Simulation summary

compound & symmetry & case & method & remark & result & experiment \\
\hline
NaCoCrO$_{4}$ & Pmmn & - & DFT (r2SCAN) & - & net moment 0.29 μB/atom & - \\
Nb$_{5}$TiN$_{6}$ & P$\bar{3}$m1 & - & DFT (LDA) & - & density of states within about 0.4 eV of the Fermi level 0.468 states/eV per atom & - \\
V$_{3}$Fe$_{3}$Co$_{2}$ & P$\bar{4}$m2 & (001)-plane biaxial strain: +1%, cell clamped out of plane & DFT-PBEsol & doubtful & density of states within about 0.2 eV of the Fermi level 0.858 states/eV per atom; spin polarisation near the Fermi level 9.08 %; largest spin moment on one atom 2.310 μB; energy relative to the unstrained cell 3.203 meV/atom; mean in-plane stress, positive in tension 4.696 GPa & - \\
Mg3SSeTe & P3m1 & -1% uniaxial strain along [11-20] & CHGNet 0.3.0 (machine-learned potential) & - & energy relative to the unstrained cell 0.197 meV/atom; uniaxial stress, positive in tension -0.215 GPa & - \\
alpha-gallium arsenate & - & - & HSE06@PBE & - & theoretical band gap 4.91 eV & - \\
Sr$_{3}$PbTi$_{2}$O$_{9}$ & P$\bar{3}$m1 & - & optB86b-vdW & - & mean electron mass 0.54 m_e & - \\
β-germanium telluride & - & - & DFT-PBEsol & - & volume 25.6 Å³/atom & volume 27.16 Å³/atom (diffraction) \\
MgSiSb$_{2}$ & P3m1 & - & DFT (r2SCAN) & without LO-TO splitting & top optical phonon 361 cm-1 & - \\